First-principles data

| crystal | space group | system | expt. | theory | remark | result |
|---|---|---|---|---|---|---|
| Sr2CdSn3 | Cm, monoclinic | - | - | r2SCAN | - | density of electronic states g(E) within roughly 0.2 eV on either side of the Fermi level 0.291 states/eV per atom; Drude plasma energy ħω_p averaged over directions 2.238 eV; directionally averaged resistivity–mean free path product 53.10 10⁻¹⁶ Ω m² |
| BaSrWMoO8 | I-4, tetragonal | - | - | MGGAC | - | directional harmonic mean hole mass ⟨1/mh*⟩⁻¹ 2.902 m₀ |
| ordered CuGa0.5Al0.5 | C2/m, monoclinic | - | - | PBEsol+D3 | - | density of electronic states g(E) within roughly 0.2 eV on either side of the Fermi level 0.310 states/eV per atom; ⟨vF⟩ 8.916 10⁵ m/s |
| Lu2Ru3Pt | R-3m, rhombohedral | keeping the La2Ru3Pt lattice | - | PBEsol | without LO-TO splitting | maximum zone-center phonon frequency (no LO-TO splitting) 214 cm⁻¹ |
| Ti6GaSb | Pm-3, cubic | - | - | HSE06 | - | calculated E_gap 0.00 eV |
| BaPdInAl2 | I4mm | - | - | PBEsol | - | cell volume per atom 23.2 Å³/atom |
| Ga5N3As2 | R3m | - | - | PBEsol | - | heat of formation -0.15 eV per atom |
| Au3In | Pmmn | -0.75% biaxial strain in the (001) plane | unstrained Au3In (Pmmn): volume 17.98 Å³/atom (diffraction) | r2SCAN | - | cell volume per atom 18.3 Å³/atom |
| ZrTaSi | I4/mmm, tetragonal | - | - | r2SCAN | without LO-TO splitting | maximum zone-center phonon frequency (no LO-TO splitting) 352 cm⁻¹ |
| Pb2LaNbO6 | I4/m, tetragonal | keeping the Ba2LaNbO6 lattice | - | HSE06 | - | calculated E_gap 2.63 eV |
| scandium digermanide | Cmcm, orthorhombic | biaxial ε∥ = +2%, (001) plane | - | HSE12s | - | cell volume per atom 18.8 Å³/atom |
| PdPt2Bi2 | R-3m, rhombohedral | - | - | PET-OMat-S (machine-learned potential) | without LO-TO splitting | maximum zone-center phonon frequency (no LO-TO splitting) 149 cm⁻¹ |
| Ga2AlN2P | P3m1, trigonal | biaxial ε∥ = -1%, (11-20) plane | - | r2SCAN | - | density of electronic states g(E) within roughly 0.2 eV on either side of the Fermi level 0.052 states/eV per atom; Drude plasma energy ħω_p averaged over directions 1.562 eV; directionally averaged resistivity–mean free path product 100.4 10⁻¹⁶ Ω m²; strain energy Es 2.648 meV/atom; ⟨σ∥⟩ (tension positive) -3.139 GPa |
| Hf2NiSi2 | Immm, orthorhombic | - | - | PBEsol | - | ΘD (elastic) 438.2 K |
| Si2Sb2Te5Se | P1, triclinic | - | - | MACE-MPA-0+D3(BJ) (machine-learned potential) | - | cell volume per atom 30.2 Å³/atom |
| LaAuSn | P63/mmc | - | - | r2SCAN | - | density of electronic states g(E) within roughly 0.2 eV on either side of the Fermi level 0.442 states/eV per atom; Drude plasma energy ħω_p averaged over directions 1.668 eV; free-carrier plasma energy in the ab plane 1.955 eV; Drude plasma energy ħω_p along the c axis 0.835 eV; directionally averaged resistivity–mean free path product 88.25 10⁻¹⁶ Ω m²; product of resistivity and electron mean free path in the ab plane 66.24 10⁻¹⁶ Ω m² |
| HfTiMoAu | P4mm, tetragonal | - | - | HSE06 | - | calculated E_gap 0.00 eV |
| RbLi2ScSb2 | P-3m1, trigonal | - | - | PBEsol | - | directional harmonic mean hole mass ⟨1/mh*⟩⁻¹ 0.320 m₀; modulus of rigidity (Hill average) 20.02 GPa; Hill-averaged Young's modulus 48.89 GPa; C11 74.01 GPa; C12 19.57 GPa |
| Y2Ag | I4/mcm, tetragonal | - | - | optB88-vdW | - | calculated E_gap 0.00 eV |
| mercury(II) hexafluorosilicate | R-3, rhombohedral | - | - | AM05 | - | directional harmonic mean hole mass ⟨1/mh*⟩⁻¹ 2.422 m₀ |
| Na2CdGeSe4 | I-42m, tetragonal | - | - | PET-OMat-S (machine-learned potential) | - | B0 22 GPa |
| SrCaAu2P2 | Imm2, orthorhombic | - | - | SOGGA | - | cell volume per atom 21.1 Å³/atom |
| In3Ga5P2As6 | R3m, rhombohedral | [1-100], [0001] shear strain component = +1.2% | - | GW (G₀W₀@r2SCAN) | - | calculated E_gap 0.78 eV |
| BiTeS | C2/m, monoclinic | - | - | LDA | - | cell volume per atom 29.2 Å³/atom |
| Ba2TiMnSe6 | P-3m1, trigonal | biaxial ε∥ = +2.25%, (0001) plane | - | r2SCAN | not the ground state | cell volume per atom 27.0 Å³/atom |
| MoW3N8 | P-6m2 | - | - | optB86b-vdW | - | cell volume per atom 9.6 Å³/atom |
| ZnTiO3 | Cmc21 | - | - | r2SCAN+rVV10 | - | directional harmonic mean hole mass ⟨1/mh*⟩⁻¹ 1.837 m₀; relative total energy (R-3 phase taken as zero) 63.14 meV/atom |
| ordered Mg0.5Zn0.5O | P3m1, trigonal | under biaxial strain of +2% in the (0001) plane, other dimensions fixed | Mg0.5Zn0.5O (alloy, P63mc): band gap 4.5 eV (film) | SCAN | - | calculated smallest direct gap 2.001 eV |
| 8H-ZnS | P63mc | at 3 GPa | ZnS (8H, P63mc) at ambient pressure: band gap 3.83 eV | HSE06 | - | calculated E_gap 3.56 eV |
| strontium orthosilicate | I4/mmm, tetragonal | - | - | r2SCAN+D3(BJ) | - | static k value 16.0 |
| Ga3BP4 | Amm2, orthorhombic | - | - | PBEsol | - | polycrystalline longitudinal elastic wave velocity vl 6.711 km s⁻¹; isotropic aggregate VS 3.969 km s⁻¹; ΘD (elastic) 501.4 K |
| NH4At | Imm2, orthorhombic | - | - | N12 | - | B0 5 GPa |